DFT results

Er1 Ga1 Ni1 (space group Pnma) | DFT-PBE | V/N 17.7 Å³ per atom
F6 V1 Zr1 (space group Fm-3m) | DFT-PBE | V/N 17.1 Å³ per atom; vs measured: volume = 16.74 Å³/atom (diffraction)
Br4 Cd1 Cs2 (space group I4/mmm) | DFT-r2SCAN | V/N 39.4 Å³ per atom; vs measured: Br4 Cd1 Cs2 (Pnma): volume = 40.60 Å³/atom (diffraction)
Al4 Fe1 Zr5 (space group Cm) | DFT-r2SCAN | V/N 18.7 Å³ per atom
Ba2Mn3FeGe4 (space group P42/nnm) | DFT-r2SCAN | V/N 22.0 Å³ per atom
Dy3 Mg13 (space group Im-3m) | DFT-PBE | V/N 24.9 Å³ per atom
Au1 Br6 Cs2 Sc1 (space group I4/mmm) | r2SCAN+rVV10 | V/N 33.4 Å³ per atom
F5 Na1 Ti1 (space group P21/m) | r2SCAN+rVV10 | V/N 13.4 Å³ per atom
pyrite-type RuTe2 | DFT-PBEsol | V/N 21.6 Å³ per atom; vs measured: volume = 21.75 Å³/atom (diffraction)
Be2(HPO3)(H2PO2)2·H2O (space group P1) | DFT-PBE | V/N 14.2 Å³ per atom
Hf2 N2 Y1 (space group P-3m1) | DFT-r2SCAN | V/N 15.2 Å³ per atom
GeNCl (space group P3m1) | rev-vdW-DF2 | V/N 16.6 Å³ per atom
Bi2 Mn3 Se6 (space group C222) | r2SCAN+rVV10 | V/N 27.0 Å³ per atom
Cu2 S1 (space group C2), spin polarization neglected | DFT-r2SCAN | V/N 16.3 Å³ per atom; vs measured: Cu2 S1 (P43212): volume = 15.02 Å³/atom (diffraction)
Ga1 Sr2 Tl1 (space group Fm-3m) | DFT-r2SCAN | V/N 31.4 Å³ per atom
H2 Ni3 Pd4 (space group I-4m2) | DFT-r2SCAN | V/N 11.1 Å³ per atom
Hg2 Mo1 Se2 (space group P63/mmc) | HSEsol | V/N 21.8 Å³ per atom
As1 Mn3 N1 (space group P-4m2) | DFT-r2SCAN | V/N 13.8 Å³ per atom
Ge1 Rh2 Si1 Y1 (space group P4/nmm) | DFT-r2SCAN | V/N 16.8 Å³ per atom
Ag2 Au1 P2 Rb3 (space group C2/m) | DFT-r2SCAN | V/N 28.8 Å³ per atom
V2O5 (space group Fdd2) | DFT-r2SCAN | V/N 18.2 Å³ per atom; vs measured: V2O5 (Pmmn): volume = 12.91 Å³/atom (diffraction)
SrPdPF (space group P4/nmm) | DFT-PBE | V/N 18.6 Å³ per atom
H2 Si1 (space group Cmcm) | DFT-PBE | V/N 20.7 Å³ per atom
Fe1 I4 K1 (space group P-1) | r2SCAN+rVV10 | V/N 43.5 Å³ per atom
Ga1 Mn2 Ni4 Sn1 (space group P4/mmm) | DFT-r2SCAN | V/N 12.8 Å³ per atom
Ca1 Mg1 O2 (space group R-3m) | r2SCAN+rVV10 | V/N 11.4 Å³ per atom
B1 F6 Mn1 (space group P21) | r2SCAN+U+rVV10 | V/N 11.1 Å³ per atom
Ag1 Ti1 Zr2 (space group P4/mmm) | optB86b-vdW | V/N 19.5 Å³ per atom
Nd2 O2 S1 (space group P-3m1) | DFT-r2SCAN | V/N 18.7 Å³ per atom; vs measured: volume = 18.31 Å³/atom (diffraction)
La1 O6 Sc2 U1 (space group Pmc21) | r2SCAN+U | V/N 13.2 Å³ per atom
Zr2TiSi6 (space group Cmcm) | DFT-r2SCAN | V/N 15.9 Å³ per atom
B6 Cr1 W2 (space group P6/mmm) | DFT-r2SCAN | V/N 8.5 Å³ per atom